First-principles data

In experiments on NiPS3 (C2/m), the ordered moment is 1.05 μB (for Ni, by neutron diffraction). Within PBE+D3, NiPS3 (C2/m) (remark: D3 may have made this false) is found to have a spin moment of nickel of 1.10 Bohr magnetons.
Heusler Ni2TiGa was studied in r2SCAN meta-GGA, where its spin moment of nickel equals 0.00 Bohr magnetons and its spin moment of titanium equals 0.00 Bohr magnetons.
Ni2TiAl (Fm-3m) was studied in optB86b-vdW, where its spin moment of nickel equals 0.00 Bohr magnetons.
When LiNiPO4 (Pnma) is measured, the ordered moment is 2.2 μB (olivine, for Ni). lithium nickel phosphate (Pnma) was studied in HSE06+D3 (remark: D3 may have made this false), where its spin moment of nickel equals 1.73 Bohr magnetons.
In the lab, NiI2 (R-3m) shows an ordered moment of 1.6 μB (for Ni, at 4.2 K). CdCl2-type nickel(II) iodide was studied in revTPSS (remark: it relaxed far from the starting structure), where its spin moment of nickel equals 1.33 Bohr magnetons.
Experimentally, NiWO4 (P2/c) has an ordered moment of 2.25 μB (single crystal, for Ni, single-crystal neutron diffraction). wolframite-type nickel(II) tungstate was studied in AM05, where its spin moment of nickel equals 1.41 Bohr magnetons.
B6 La1 Ni12 (Cmc2_1) was studied in revTPSS, where its spin moment of nickel equals 0.00 Bohr magnetons.
dwornikite (NiSO4·H2O) was studied in revPBE+D3 (remark: D3 may have made this false), where its spin moment of nickel equals 1.61 Bohr magnetons.
Within BEEF-vdW, Ni2ZrAl (Fm-3m) is found to have a spin moment of nickel of 0.00 Bohr magnetons.
Measurements on NiF2 (P42/mnm) find an ordered moment of 2 μB (tetragonal, for Ni, 23 K). Within r2SCANh, rutile NiF2 (P42/mnm) is found to have a spin moment of nickel of 1.74 Bohr magnetons.
In experiments on Ni2MnGa (Fm-3m), the ordered moment is 0.24 μB (L2_1, for Ni, extrapolated to 0 K, polarised neutron scattering) and the ordered moment is 3.84 μB (L2_1 austenite, for Mn, neutron diffraction). Within r2SCAN+rVV10, L21 Ni2MnGa is found to have a spin moment of nickel of 0.55 Bohr magnetons and a spin moment of manganese of 3.63 Bohr magnetons.
Experimentally, NiTiO3 (R-3) has an ordered moment of 2.2 μB (trigonal, for Ni, 4.2 K). Within r2SCAN+U, ilmenite nickel(II) titanate (R-3) is found to have a spin moment of nickel of 1.69 Bohr magnetons.
In the lab, NiO (Fm-3m) shows an ordered moment of 1.81 μB (for Ni, neutron diffraction). Within HSE06+D3, rock-salt nickel(II) oxide (remark: D3 may have made this false) is found to have a spin moment of nickel of 1.68 Bohr magnetons.
In experiments on NiCr2O4 (Fddd), the ordered moment is 1.83 μB (for Ni, 2 K, neutron powder diffraction) and the ordered moment is 1.49 μB (for Cr, 2 K, neutron powder diffraction). NiCr2O4 (Fd-3m) was studied in DFT-LDA, where its spin moment of nickel equals 1.07 Bohr magnetons and its spin moment of chromium equals 1.99 Bohr magnetons.
In experiments on NaNiO2 (C2/m), the ordered moment is 1 μB (monoclinic Jahn-Teller distorted layered structure, powder, for Ni, neutron diffraction). Within rev-vdW-DF2, O'3-NaNiO2 (C2/m) is found to have a spin moment of nickel of 0.70 Bohr magnetons.
La4Ni3O10 (Cmce) was studied in vdW-DF3-opt2, where its spin moment of nickel equals 0.43 Bohr magnetons.